First-principles data

[r²SCAN] RuRh2In3 (I4/mmm), (001) plane strained biaxially by +1.5%: N(E) within ~0.4 eV of E_F = 0.321 states/eV per atom, E(ε) − E(0) = 5.617 meV per atom, mean biaxial stress (tension positive) = 3.796 GPa
[optPBE-vdW] Ta2ReTe3S3 (Cm): ΔE_f = -0.59 eV atom⁻¹
[rVV10] C20H18F2N2O4 (P-1) (remark: without LO-TO splitting): maximum zone-center phonon frequency (no LO-TO splitting) = 3169 1/cm
[PET-MAD-S 1.6 (machine-learned potential)] LaSc3As4Se4 (Pm), (010) plane strained biaxially by +2.25%: E(ε) − E(0) = 7.025 meV per atom, mean biaxial stress (tension positive) = 2.186 GPa
[r²SCAN] Ta7Co (Pm-3): bulk modulus = 210 GPa
[SevenNet-0 (machine-learned potential)] CoPd2 (Immm) (remark: without LO-TO splitting): maximum zone-center phonon frequency (no LO-TO splitting) = 187 1/cm
[GGA-PBEsol] Fe7Pb (I4/mmm): C13 = 156.9 GPa, C33 = 210.3 GPa, C44 = 110.7 GPa, maximum site-projected spin moment = 2.525 Bohr magnetons, Poisson's ratio (Hill) = 0.324, v_L (polycrystal) = 5.159 km/s
[LDA] RbAlS2 (Ama2) (remark: doubtful): hole effective mass m_h* harmonically averaged over directions = 1.803 m₀
[mTASK] MnSnCl6 (P312) (remark: not the ground state; doubtful): hole effective mass m_h* harmonically averaged over directions = 1.089 m₀
[EAM (force field)] TiPt7 (Fm-3m): min. optical phonon freq. at Γ (imag. as negative) = 65.06 1/cm
[r²SCAN+SOC] V2Nb7 (C2/m), at 2 GPa: atomic volume = 16.8 A^3/atom
[r²SCAN] Al2Mo5 (C2/m): mean distance d_avg of the 14 nearest atoms from the Al site = 2.910 Å
[GLLB-SC] GeSb4S7 (P-3m1): m_e* = 0.25 m₀
[SevenNet-l3i5 (machine-learned potential)] CuAuSn6 (R-3): atomic volume = 25.4 A^3/atom
[TPSS] CsAuO (Cmcm): computed lowest direct band-gap energy E_dir = 1.903 eV
[PET-OMat-S+D3(BJ) (machine-learned potential)] CO2 (R-3m), at 0.5 GPa: atomic volume = 14.5 A^3/atom [experimental value: CO2 (Pa-3) at ambient pressure: volume = 14.82 Å³/atom (150 K, diffraction)]
[BEEF-vdW] Pd3Co2In2 (C2/m): N(E) within ~0.2 eV of E_F = 0.836 states/eV per atom, near-E_F spin polarization = -52.20 %, maximum site-projected spin moment = 1.688 Bohr magnetons
[LDA] indium bismuthide (InBi) (P4/nmm), (110) plane strained biaxially by +1.6%: atomic volume = 29.7 A^3/atom [experimental value: unstrained InBi (P4/nmm): volume = 29.88 Å³/atom (diffraction)]
[r²SCAN] LaW2SiGeC (P4mm): bulk modulus = 180 GPa
[LDA] YNiCu (Pmma), (100) plane strained biaxially by +1%: N(E) within ~0.2 eV of E_F = 0.611 states/eV per atom, E(ε) − E(0) = 0.776 meV per atom, mean biaxial stress (tension positive) = 0.860 GPa
[LDA] AuPb4P2 (C2/m): N(E) within ~0.2 eV of E_F = 0.348 states/eV per atom
[PET-OMat-S (machine-learned potential)] Rh3Co2 (Cmmm): min. optical phonon freq. at Γ (imag. as negative) = 112.1 1/cm
[BEEF-vdW] Pt2Pd3Si4 (P3m1), at 5 GPa: atomic volume = 15.9 A^3/atom
[PET-OMat-S (machine-learned potential)] Pt5Ru (Cmmm): ΔE_f = 0.02 eV atom⁻¹
[PET-OMat-S (machine-learned potential)] γ-magnesium hydride: bulk modulus = 47 GPa [experimental value: bulk modulus = 44 GPa (295 K)]
[HSE] NiAs-type IrSn: computed bandgap energy = 0.00 eV
[WC] EuGe2-type barium disilicide, -3% axial strain along [1-100] at fixed cross-section: N(E) within ~0.2 eV of E_F = 0.325 states/eV per atom, mean Fermi velocity ⟨v_F⟩ = 5.801 10⁵ m/s, E(ε) − E(0) = 9.018 meV per atom, uniaxial stress σ (positive in tension) = -3.912 GPa
[r²SCAN] Pd4CuIn (C2/m): length of lattice vector a = 8.895 Å, cell length b = 3.830 Å, c = 5.655 Å, theoretical density = 10.99 g/cm³, mean nearest-neighbour distance = 2.726 Å, β (conventional cell) = 108.7 deg
[r²SCAN] AlB2-type manganese diboride, sheared by +1.12% between the [1-100] and [0001] axes (remark: doubtful: the result may have an error that comes from the set-up or the analysis): maximum site-projected spin moment = 2.989 Bohr magnetons [experimental value: unstrained MnB2 (P6/mmm): ordered moment = 2.6 μB (powder, for Mn, neutron diffraction)]
[r²SCAN+rVV10] TaWMo2Se8 (P-6m2), (0001) plane strained biaxially by -1.5%: atomic volume = 20.6 A^3/atom
[HSE] SrTaH7 (P21/m), at 9 GPa: computed lowest direct band-gap energy E_dir = 2.168 eV
[GGA-PBEsol] PuGe3 (P4/mmm): theoretical density = 10.56 g/cm³, mean nearest-neighbour distance = 2.944 Å, length of lattice vector a = 4.192 Å, c = 4.134 Å, mean distance d_avg of the 12 nearest atoms from the Ge site = 2.951 Å [experimental value: PuGe3 (AuCu3 type, Pm-3m): density = 10.07 g/cm³ (X-ray)]